DFT results

compound, space group, case, functional, remark, ΔH_f [eV/atom], experiment
HfWO5, "Amm2, No. 38", -, r2SCAN, doubtful: it includes the strain energy of another functional's geometry, -2.85, -
Ge3Ga2S6, "R3m, No. 160", -, MACE-MPA-0 (machine-learned potential), doubtful: it includes the strain energy of another functional's geometry, -0.34, -
antiperovskite Co3ZnC, -, -, LAK, doubtful: it includes the strain energy of another functional's geometry, 0.22, -
GaB2P3, P3m1, -, LDA, doubtful: it includes the strain energy of another functional's geometry, -0.20, -
TaNbC2, "Fd-3m, No. 227", -, MS2, doubtful: it includes the strain energy of another functional's geometry, -0.58, -
In2Ga2AlSb5, "R3m, No. 160", -, RPBE, doubtful: it includes the strain energy of another functional's geometry, -0.13, -
NaBiTe2, "R-3m, No. 166", -, PW91, -, -0.58, -
CaIn2C2, "P2/m, No. 10", -, PBEsol, -, 0.85, -
Ti12Zn2TlSn, "P-6m2, No. 187", -, PBE, doubtful: it includes the strain energy of another functional's geometry, -0.08, -
VSnTiSe6, "P3m1, No. 156", -, rev-vdW-DF2, -, -0.67, -
zinc blende CuCl, "F-43m, No. 216", R3m starting geometry, PBEsol, -, -0.41, "formation enthalpy = -134.7 kJ/mol (zincblende, 298 K)"
rutile NbO2, -, -, PBE, -, -2.54, formation enthalpy = -797 kJ/mol (rutile type)
Pb3C2Ge, "Imm2, No. 44", -, MACE-MPA-0 (machine-learned potential), -, 1.08, -
CSi7, "P-43m, No. 215", -, PBE, -, 0.18, -
HfN, "P63/mmc, No. 194", -, MACE-MPA-0 (machine-learned potential), -, -1.78, "HfN (Fm-3m): formation enthalpy = -373.6 kJ/mol, or -1.936 eV/atom (298 K, Kubaschewski thermochemical tables)"
Pb2ZrHfO6, "P4/mmm, No. 123", -, PBE, doubtful: it includes the strain energy of another functional's geometry, -2.52, -
CsBi2, "Fd-3m, No. 227", -, r2SCAN, doubtful: it includes the strain energy of another functional's geometry, -0.33, -
NiVAlO4, "Imma, No. 74", -, PBE+U, -, -2.46, -
ScCd2AsO6, P4/mmm, -, PBEsol, -, -1.46, -
LiAg3Cl2Br2, "P4mm, No. 99", -, PBE, -, -0.74, -
L10 NiFe, -, -, PBEsol, -, -0.06, -
tetragonal BaTiO3, P4mm, -, PBE, doubtful: it includes the strain energy of another functional's geometry, -3.09, formation enthalpy = -1659.8 kJ/mol (298 K)
NbMoSe3Te, -, freestanding sheet, PBEsol, -, -0.66, -
In4P3Cl3, "P-1, No. 2", -, optB88-vdW, doubtful: it includes the strain energy of another functional's geometry, -0.49, -